Calculated properties

With OFR2, we obtain for Sc2VPO8 (P2/c) (2 + 2 superlattice) (remark: doubtful: it includes the strain energy of another functional's geometry) an enthalpy of formation of -3.0 eV atom⁻¹.

With OFR2, we obtain for Ca1 Ga3 Li1 (I-4m2) (remark: doubtful: it includes the strain energy of another functional's geometry) an enthalpy of formation of -0.4 eV atom⁻¹.

Calculations on ordered TaMo1.5W1.5 (Pmmn) (2/2 superlattice) with DFT-PBEsol yield an enthalpy of formation of -0.1 eV atom⁻¹.

With DFT-r2SCAN, we obtain for Li2LaYCu4P4 (P-3m1) (1 + 1 superlattice) an enthalpy of formation of -0.9 eV atom⁻¹.

Calculations on Ti4Ga2GeC (P-3m1) (1 + 1 superlattice) with DFT-r2SCAN yield an enthalpy of formation of -0.6 eV atom⁻¹.

With DFT-HSE06, we obtain for Cu1 Si2 Sr1 (Cmcm) an enthalpy of formation of -0.3 eV atom⁻¹.

Calculations on Co4 Ga1 Ge2 Li1 (P4/mmm) (1/1 superlattice) with DFT-PBEsol yield an enthalpy of formation of -0.3 eV atom⁻¹.

Calculations on C3 Hf4 S1 (Cmmm) with revTPSS (remark: doubtful: it includes the strain energy of another functional's geometry) yield an enthalpy of formation of -1.2 eV atom⁻¹.

With optPBE-vdW, we obtain for Co1 Ni1 W8 (P4/n) (2/2 superlattice) (remark: doubtful: it includes the strain energy of another functional's geometry) an enthalpy of formation of 0.2 eV atom⁻¹.

Calculations on Al1 Pd3 (Pm-3m) with r²SCAN+rVV10 (remark: doubtful: it includes the strain energy of another functional's geometry) yield an enthalpy of formation of -0.6 eV atom⁻¹.

Calculations on Mo1 Pt3 (Pm-3m) with SCAN+rVV10 (remark: doubtful: it includes the strain energy of another functional's geometry) yield an enthalpy of formation of -0.2 eV atom⁻¹.

Calculations on As1 Sb1 Si1 Zn1 (C2) (3/3 superlattice) with DFT-PBEsol yield an enthalpy of formation of 0.0 eV atom⁻¹.

Calculations on C1 Ga1 Zr2 (R3m) with DFT-r2SCAN yield an enthalpy of formation of -0.8 eV atom⁻¹.

With DFT-PBEsol, we obtain for As2 Cu2 Ge1 S2 Si1 (R3m) (1/1 superlattice) an enthalpy of formation of -0.3 eV atom⁻¹.

With DFT-HSE06, we obtain for C2 Hf1 Si1 (Pmc21) (remark: doubtful: it includes the strain energy of another functional's geometry) an enthalpy of formation of -0.2 eV atom⁻¹.

With DFT-r2SCAN, we obtain for Fe1 P1 Ta4 (P4/mcc) (remark: doubtful: it includes the strain energy of another functional's geometry) an enthalpy of formation of -0.4 eV atom⁻¹.

Calculations on Mo1 O2 Y2 (I4/mmm) with DFT-r2SCAN yield an enthalpy of formation of -2.0 eV atom⁻¹.

Calculations on Ta2Nb2Mn3Fe (Pmm2) (4 + 4 superlattice) with PET-OMat-S (machine-learned potential) yield an enthalpy of formation of -0.2 eV atom⁻¹.

Calculations on Ag1 Cu2 (Cmcm) with BEEF-vdW (remark: doubtful: it includes the strain energy of another functional's geometry) yield an enthalpy of formation of 0.1 eV atom⁻¹.

With DFT (LDA), we obtain for HgInGaS4 (I-4) (1 + 1 superlattice) (remark: doubtful: it includes the strain energy of another functional's geometry) an enthalpy of formation of -0.6 eV atom⁻¹.

With DFT-HSE06, we obtain for Rb2AlGaS4 (Pm) (2 + 2 superlattice) an enthalpy of formation of -1.3 eV atom⁻¹.

Calculations on AgCu2I2Br2 (P-42m) (2 + 2 superlattice) with PET-MAD-S 1.6 (machine-learned potential) yield an enthalpy of formation of -0.4 eV atom⁻¹.

With DFT (LDA), we obtain for Heusler Co2MnGa (remark: doubtful: it includes the strain energy of another functional's geometry) an enthalpy of formation of -0.2 eV atom⁻¹. Experimentally, it has a formation enthalpy of -120 kJ/mol (powder, 298 K, high-temperature direct synthesis calorimetry).

With DFT (LDA), we obtain for S4 Sn1 Ti1 (P-4m2) (2/2 superlattice) (remark: doubtful: it includes the strain energy of another functional's geometry) an enthalpy of formation of -0.9 eV atom⁻¹.

Calculations on YCu3AsP (P3m1) (1 + 1 superlattice) with SCAN (remark: doubtful: it includes the strain energy of another functional's geometry) yield an enthalpy of formation of -0.6 eV atom⁻¹.

Calculations on CoVSe3 (P21/m) with optPBE-vdW yield an enthalpy of formation of -0.5 eV atom⁻¹.

Calculations on Cd1 Hg1 Pb2 S3 Se1 (R3m) (1/1 superlattice) with optB88-vdW (remark: doubtful: it includes the strain energy of another functional's geometry) yield an enthalpy of formation of -0.6 eV atom⁻¹.

With DFT-HSE06, we obtain for Mo1 Pt1 Si1 (Pnma) an enthalpy of formation of -0.6 eV atom⁻¹.

With DFT (LDA), we obtain for Cd1 S1 Se2 (C2/m) an enthalpy of formation of -0.2 eV atom⁻¹.

With RPA@PBEsol, we obtain for Mn1 Rh1 Zn2 (P4/mmm) (remark: doubtful: it includes the strain energy of another functional's geometry) an enthalpy of formation of -0.3 eV atom⁻¹.

With DFT (LDA), we obtain for Cr1 V4 (R-3m) (remark: doubtful: it includes the strain energy of another functional's geometry) an enthalpy of formation of 0.0 eV atom⁻¹.

Calculations on Cr6 Cu1 Pt1 (P-4m2) (2/2 superlattice) with optB86b-vdW (remark: doubtful: it includes the strain energy of another functional's geometry) yield an enthalpy of formation of 0.1 eV atom⁻¹.